GeC (germanium carbide) in P3m1, #156, -3% (0001) biaxial strain by GFN1-xTB (tight binding) → computed VBM–CBM gap 3.22 eV
SnMo6As in Pm-3, #200 by DFT-LDA → computed VBM–CBM gap 0.00 eV
Mo in Im-3m by GGA-PBEsol → C44 106.0 GPa, T_m 2830 K, polycrystalline Poisson's ratio ν (Hill average) 0.306, isotropic aggregate V_P 6.561 km s⁻¹, S-wave velocity of the polycrystalline material 3.469 km s⁻¹, Debye temperature (elastic) 464.4 K [experiment: C44 110 GPa (bcc), melting point 2896 K (CRC Handbook value), Poisson's ratio 0.32 (bcc, 298 K), longitudinal speed of sound 6475 m/s (293 K), transverse speed of sound 3.4 km/s (293 K), Debye temperature 379 K (calorimetric)]
Sn4Ge7Si in P3m1, #156, +1.6% biaxial strain in (0001), no Poisson relaxation by optB88-vdW → density of electronic states g(E) within roughly 0.4 eV on either side of the Fermi level 0.135 states/eV per atom
NbSi2 (niobium disilicide) in P6/mmm, #191 by PBE+rVV10L → mean atomic volume 14.9 Å3/atom [experiment: NbSi2 (P6222): volume 14.60 Å³/atom (diffraction)]
L11 PdAg in R-3m by EAM (force field) → mean atomic volume 15.7 Å3/atom
Cd3Pd in Pm-3m, #221 by r2SCAN meta-GGA (remark: doubtful) → density of electronic states g(E) within roughly 0.2 eV on either side of the Fermi level 0.308 states/eV per atom
Sn2SSe in P4/mmm, #123 by GGA-PBE → bulk modulus B_0 51 GPa
PtSnS2Se2, isolated sheet by GGA-PBEsol → harmonic mean of the directional hole effective masses 0.390 m₀
VHf2N3 in P-3m1, #164 by TPSS (remark: doubtful) → computed VBM–CBM gap 0.00 eV
AlCu2Mo in P4/mmm, #123 by GGA-PBE → mass density 7.718 g/cm³, average nearest-neighbor distance ⟨d_NN⟩ 2.579 Å, unit cell dimension a 2.787 Å, unit-cell edge length c 6.928 Å, ⟨d_NN⟩ (Mo site, 14-fold coordination) 2.844 Å
KScAg4O4 in I-4m2, at 10 GPa by r2SCAN meta-GGA → computed smallest valence-to-conduction band gap at the same k-point 1.445 eV